DFT results

(100)-oriented beta-NaFeO2-type magnesium silicon nitride surface, film thickness 5.3 Å by AM05 -> ionization potential (IP) 4.7 eV
(010)-oriented PdSeS surface [Pca2<sub>1</sub>, #29], film thickness 11.7 Å by DFT-r2SCAN -> ionization potential (IP) 4.9 eV
(100)-oriented Zn<sub>3</sub>O<sub>2</sub>S surface [Imm2, #44], film thickness 7.0 Å by HSE06@PBE -> ionization potential (IP) 7.3 eV
(11-20)-oriented ordered Si<sub>0.5</sub>Ge<sub>0.25</sub>Sn<sub>0.25</sub> surface [R3m, #160], 8.2 Å thick hydrogen-passivated film by DFT-PBEsol -> ionization potential (IP) 4.6 eV
(010)-oriented GaAl<sub>2</sub>Sb<sub>3</sub> surface [Imm2, #44], film thickness 19.8 Å by TPSS -> ionization potential (IP) 4.7 eV
hexagonal diamond Si [P63/mmc], (11-20) surface, 3.8 Å film, hydrogen-capped by DFT-PBEsol -> ionization potential (IP) 5.6 eV
(010)-oriented ordered Sc<sub>0.75</sub>Al<sub>0.25</sub>N surface [C2/m, #12], film thickness 6.2 Å by DFT-r2SCAN -> ionization potential (IP) 3.6 eV
rhombohedral molybdenum(IV) sulfide, isolated sheet, layer number N = 1 by DFT (LDA) -> ionization potential (IP) 6.2 eV; vs measured: MoS2 (2H monolayer, P63/mmc): ionisation energy = 6.02 eV (monolayer, UPS)
(11-20)-oriented ordered Mg<sub>0.5</sub>Zn<sub>0.5</sub>O surface [R3m, #160], film thickness 4.9 Å by DFT-HSE06 -> ionization potential (IP) 6.5 eV
LaYGeI2 [R3m], sheet, 2 layers by r²SCAN+rVV10 (remark: doubtful) -> ionization potential (IP) 4.6 eV
(100)-oriented alpha-PbO2-type stannic oxide surface [Pbcn, #60], film thickness 9.6 Å by PW91 -> ionization potential (IP) 7.8 eV; vs measured: SnO2 (rutile, P42/mnm): ionisation energy = 8.5 eV
(010)-oriented In<sub>2</sub>GaSb<sub>2</sub>As surface [Cm, #8], film thickness 6.7 Å by HSE06+D3(BJ) -> ionization potential (IP) 5.1 eV
CsSc3Au2Te6 [C2/m], (110) surface, 8.0 Å film by optB88-vdW -> ionization potential (IP) 5.0 eV
ordered PtS<sub>0.5</sub>Se<sub>1.5</sub> [C2/m, #12], isolated sheet, layer number N = 1 by PBE+D3(BJ) -> ionization potential (IP) 4.8 eV
(110)-oriented germanium diselenide surface [I-42d, #122], film thickness 12.8 Å by DFT-PBE -> ionization potential (IP) 6.1 eV
MgHgO2 [P3m1], (11-20) surface, 6.7 Å film by DFT-PBEsol -> ionization potential (IP) 6.3 eV
Sb<sub>3</sub>GaSe<sub>4</sub>Te<sub>2</sub>, isolated sheet by PBE+D3(BJ) (remark: doubtful) -> ionization potential (IP) 5.1 eV
TiSi3C4 [P3m1], (11-20) surface, 6.3 Å film by DFT (LDA) -> ionization potential (IP) 5.2 eV
Al4P2AsSb [R3m], (11-20) surface, 4.1 Å film by revTPSS -> ionization potential (IP) 5.7 eV
(11-20)-oriented 2H-zinc(II) sulfide surface, film thickness 7.6 Å by DFT-PBEsol -> ionization potential (IP) 6.2 eV; vs measured: ZnS (phase not stated): ionisation energy = 7.5 eV
2H-lead diiodide, isolated sheet, layer number N = 1 by HSE06@PBE -> ionization potential (IP) 6.8 eV
SnSSe [C2/m, #12], isolated sheet, 2 ML by DFT (LDA) -> ionization potential (IP) 6.2 eV
(111)-oriented cesium hexachlorogermanate surface [Fm-3m, #225], film thickness 17.7 Å by revPBE -> ionization potential (IP) 6.5 eV
(110)-oriented fluorite cadmium(II) fluoride surface [Fm-3m, #225], film thickness 7.5 Å by optB86b-vdW -> ionization potential (IP) 7.5 eV; vs measured: CdF2 (Fm-3m): ionisation energy = 11.7 eV (photoemission threshold, UPS)
tungsten dioxide [P6<sub>3</sub>/mmc, #194], isolated sheet, layer number N = 1 by rev-vdW-DF2 -> ionization potential (IP) 6.7 eV
zirconium oxide, (001)-oriented film, with a thickness of about 14 Å by DFT-PBE -> ionization potential (IP) 5.9 eV
Ti<sub>3</sub>SnS<sub>8</sub>, isolated sheet by r²SCAN+rVV10 -> ionization potential (IP) 6.5 eV
alpha-cristobalite SiO2 [P41212], (001) surface, 10.6 Å film by PBE+D3(BJ) -> ionization potential (IP) 8.1 eV; vs measured: SiO2 (amorphous): ionisation energy = 9.4 eV
(110)-oriented titanium(IV) sulfide surface [Pca2<sub>1</sub>, #29], film thickness 12.7 Å by DFT-PBEsol -> ionization potential (IP) 5.5 eV
(11-20)-oriented ordered Ga<sub>0.5</sub>Al<sub>0.5</sub>Sb surface [P3m1, #156], film thickness 8.8 Å by DFT-r2SCAN -> ionization potential (IP) 5.1 eV
bismuth(III) telluride [R-3m, #166], isolated sheet, 2 ML by DFT-r2SCAN -> ionization potential (IP) 5.1 eV; vs measured: Bi2Te3 (R-3m): ionisation energy = 5.3 eV (photoemission threshold)
(010)-oriented YPb<sub>2</sub>TaO<sub>6</sub> surface [Amm2, #38], film thickness 9.3 Å by DFT-PBE -> ionization potential (IP) 6.1 eV